2H beta-GaSe, [1-100] axis strained uniaxially by -0.75%
functional: CAM-B3LYP
calculated energy band gap: 4.44 eV
experimental value: unstrained GaSe (P63/mmc): band gap = 2.0 eV

CaMn2As2 [P-3m1], +3% biaxial strain in the (0001) plane, other dimensions held
functional: PBEsol+DMFT
remark: not the ground state
largest paramagnetic-state d-shell local moment at long times: 4.141 μB
largest unscreened (instantaneous) d-shell local moment: 4.210 μB